Calculated properties

- pyrite IrS2: LDA density of states within about 0.4 eV of the Fermi level 0.666 states/eV per atom, shear modulus (Hill average) 100.3 GPa, Young's modulus (Hill average) 257.5 GPa, elastic constant C11 344.1 GPa, elastic constant C12 125.1 GPa, elastic constant C44 94.64 GPa
- C18H10Cl2O2S2 (P-1), +1.5% uniaxial strain along [100]: DD-PBE0 calculated smallest direct gap 2.976 eV [experiment: unstrained C18H10Cl2O2S2 (P-1): optical gap = 2.08 eV (295 K, optical spectroscopy)]
- Mo3Ni2AgAl15 (Cm): SevenNet-0 (machine-learned potential) bulk modulus 111 GPa
- NbCu7 (Fm-3m): HISS (remark: doubtful) volume 13.2 Å³ per atom
- β-NaFeO2-type ZnGeN2, uniaxial strain ∥ [100]: +2.25%: mBJ hole mass (harmonic mean over directions) 0.776 m_e
- RuNiCu (Imm2), uniaxial strain ∥ [010]: +2.4%: PBEsol calculated band gap 0.00 eV
- AgGa3As2Te2 (P-4m2): optPBE-vdW volume 27.9 Å³ per atom
- SnSi8C (R3m), at 3 GPa: GFN1-xTB (tight binding) density of states within about 0.2 eV of the Fermi level 0.221 states/eV per atom
- alpha-quartz SiO2 (P3221), +1.5% shear strain between [0001] and [11-20]: PBEsol (remark: doubtful) hole mass (harmonic mean over directions) 3.750 m_e
- Sr3Tl (P4/mmm), at the lattice parameters of Sr3Al: r²SCAN elastic constant C44 13.77 GPa, Poisson's ratio (Hill average) 0.253, longitudinal speed of sound in a polycrystal 2.863 km/s, transverse speed of sound in a polycrystal 1.646 km/s, elastic Debye temperature 155.2 K
- Ti2Mo2C3 (R-3m): MS1 density of states within about 0.2 eV of the Fermi level 0.522 states/eV per atom
- In3AlAs2Sb2 (Pmm2): r²SCAN (remark: doubtful: the gap is so narrow that the bands may be inverted) hole mass (harmonic mean over directions) 0.058 m_e
- ZnAl2B6 (P6_3/mmc): r²SCAN density 3.937 g/cm³, mean distance to the nearest neighbour 1.954 Å, lattice constant a 5.222 Å, lattice constant c 6.579 Å
- Ti10FeCo (I4/mmm): SevenNet-0 (machine-learned potential) energy of formation -0.15 eV per atom
- TaTiSi (P4/nmm): HSE06 density of states within about 0.2 eV of the Fermi level 0.385 states/eV per atom
- MgAuSb (F-43m), (001) biaxial strain, ε = +2%: PBEsol volume 22.7 Å³ per atom